compound  space group  case  theory  remark  highest spin magnetic moment among all atomic sites [μB]  observed
monoclinic TlMoOCl4  C2  -  DFT (LDA)  doubtful  0.476  -
triclinic TlMoOI4  P1  -  HISS  not the ground state  0.541  -
trirutile Ta2MgO6  -  point defect Mn_Mg, site fraction 1/4  hybrid DFT (HSE06)  doubtful: differences from other cells or methods may come from unequal k-meshes, smearings or other settings  4.371  -
cubic TiNaCs2Br6(110) surface  Fm-3m  7.7-Å-thick slab  DFT (PBEsol)  -  0.858  -
hexagonal perovskite RbCoCl3  P63/mmc  (11-20) surface, 6.9 Å film  r2SCAN+rVV10  -  2.628  -
Sr3InCrO6  R-3c  Cd substituting for In, 1 in 4  DFT (r2SCAN)  not the ground state; doubtful: the run may have ended in a false, metastable or unconverged electronic or spin state  2.460  -
MnCl2Br2  P-1  -  DFT (LDA)  -  2.700  -
NaYPO4F  C2/m  Hf substituting for Y, 1 in 4  hybrid DFT (HSE06)  doubtful: differences from other cells or methods may come from unequal k-meshes, smearings or other settings  0.507  -
tetragonal UOSe(100) surface  P4/nmm  7.6-Å-thick slab  MS0  -  2.255  -
hexagonal UK2F6(10-10) surface  P-62m  5.7-Å-thick slab  DFT (PBEsol)  -  1.664  -
Bi3TaO7  C2221  W substituting for Ta, 1 in 4  DFT (r2SCAN)  doubtful: differences from other cells or methods may come from unequal k-meshes, smearings or other settings  0.413  -
TiV7O16  P1  -  BEEF-vdW  -  1.080  -
rhombohedral NiMnCa3O6  R-3c  -  BEEF-vdW  not the ground state  2.691  ordered moment 2.2 μB (for Mn, neutron powder diffraction)
monoclinic WCaO4  C2/c  point defect Lu_Ca, site fraction 1/4  HISS  doubtful: differences from other cells or methods may come from unequal k-meshes, smearings or other settings  0.477  -
orthorhombic MnCaOS(100) surface  Cmc21  9.4-Å-thick slab  r2SCAN+rVV10  not the ground state  4.100  -
tetragonal OsCs2Cl5Br(100) surface  I4mm  3.6-Å-thick slab  hybrid DFT (HSE06)  -  1.427  -
BaSr2Fe2PbO9  P-3m1  -  hybrid DFT (HSE06)  -  3.723  -
orthorhombic ZnNiGeO4  Cmcm  -  TM  not the ground state  1.663  -
tetragonal PbCs2Cl2At2  I4/mmm  neutral point defect H_i, cell size N_atoms = 35  DFT (r2SCAN)  doubtful  0.791  -
ordered HfS0.5Se1.5  -  neutral point defect Vac_Se (site 2 of 3) in a sheet, cell size N_atoms = 36  hybrid DFT (HSE06)  -  0.194  -
cubic InFe2Nb(110) surface  Fm-3m  8.6-Å-thick slab  HISS  -  3.286  -
SrCrMn2F8  Cmmm  -  HSEsol  not the ground state  4.447  -
CrLiRb2I6  -  (10-10) slab, thickness: approx. 14 Å, indexing: ordered cell, substitution: Br for outermost I  SOGGA  -  2.966  -
NiRb3O2  -  (100) slab, approx. thickness 9 Å, K instead of the outermost Rb  DFT (PBEsol)  -  0.854  -
CuRuBr6  C2/m  sheet, 1 layer  rVV10  -  1.227  -
cubic MnTlCs2Cl6(110) surface  Fm-3m  11.2-Å-thick slab  HSE12s  -  4.556  -
rhombohedral NiLaO3  -  point defect Rh_Ni, dopant: Rh, 25%  DFT (r2SCAN)  -  1.390  -
monoclinic NbAlO4  -  point defect Hf_Al, dopant: Hf, 25%  DFT (PBEsol)  doubtful: the result may have an error that comes from the set-up or the analysis  0.059  -
rhombohedral NdRbS2(11-20) surface  R-3m  4.1-Å-thick slab  HSEsol  -  2.857  -
GdInO3  P63cm  Pb substituting for In, 1 in 6  M06-SX  doubtful  6.890  -
trigonal CrLiRb2Br6(10-10) surface  P-3m1  18.9-Å-thick slab  MS1  -  2.958  -
tetragonal HfCaLi2F8  I-4  neutral point defect H_i, cell size N_atoms = 24  MS1  doubtful: differences from other cells or methods may come from unequal k-meshes, smearings or other settings  0.387  -